Zn(C4H6N2)(HPO3) (P212121): theory against experiment

Volume: calculated: r2SCAN+rVV10 9.8 Å³/atom | lab: 10.21 Å³/atom (100 K, diffraction)